Calculated properties

- cubic zinc telluride: GLLB-SC theoretical band-gap energy 1.76 eV [lab value: band gap 2.39 eV (2 K)]
- CrSi2-type tantalum digermanide, +3% strain along [0001], no Poisson relaxation: DFT-PBEsol theoretical band-gap energy 0.00 eV [lab value: unstrained TaGe2 (C40, P6222): band gap 0 eV (a metal, no gap)]
- NaBBr4 (Cmcm): PBE0 theoretical band-gap energy 6.19 eV
- Sr3ZnPtO6 (R-3c): HSE06@PBE theoretical band-gap energy 4.09 eV
- sodium niobate (NaNbO3) (R3c), (0001) biaxial strain, ε = +2.4%: PW91 theoretical band-gap energy 2.64 eV [lab value: unstrained NaNbO3 (Pbcm): band gap 3.4 eV (photoconductivity)]
- In2GaP2Bi (P3m1), (0001) biaxial strain, ε = -1.5%: MS2 theoretical band-gap energy 0.00 eV
- InAl2P2As (P3m1), shear strain of +3.38% between the [1-100] and [11-20] directions: GW (G₀W₀@PBE) theoretical band-gap energy 0.97 eV
- GeSb2Se2Te2, 2D sheet, uniaxial Δa/a0 = -1.5%, with a the shortest lattice vector: DFT (LDA) theoretical band-gap energy 0.31 eV
- ordered Mg0.5Zn0.5O (P3m1), P3m1 atomic arrangement with 38% mixed pairs: GLLB-SC theoretical band-gap energy 3.54 eV [lab value: Mg0.5Zn0.5O (alloy, P63mc): band gap 4.5 eV (film)]
- AuInSeTe (P3m1), at 2 GPa: DFT-HSE06 theoretical band-gap energy 0.00 eV
- HfTiO4 (C2/m), +3% biaxial strain in the (010) plane, other dimensions held: DFT-HSE06 theoretical band-gap energy 4.14 eV [lab value: HfTiO4 (orthorhombic, Pbcn): optical gap 3.42 eV (film, annealed, indirect allowed transition, XPS Hf:Ti 0.38:0.62, optical absorption)]
- boron subphosphide (B6P) (R-3m), +1% strain along [0001], no Poisson relaxation: DFT-PBEsol theoretical band-gap energy 2.41 eV [lab value: unstrained B6P (R-3m): band gap 3.3 eV (300 K, indirect)]
- Cs4RhCuC4 (P-3m1), (11-20) biaxial strain, ε = +1.5%: PW91 theoretical band-gap energy 1.02 eV
- HfZr3S8 (Cmmm): DFT-PBEsol theoretical band-gap energy 0.00 eV
- Sr2TiSnO6 (Fm-3m), +1% biaxial strain in the (001) plane: optB88-vdW theoretical band-gap energy 3.11 eV
- CaLa2BiO6 (R-3): DFT-PBE theoretical band-gap energy 0.00 eV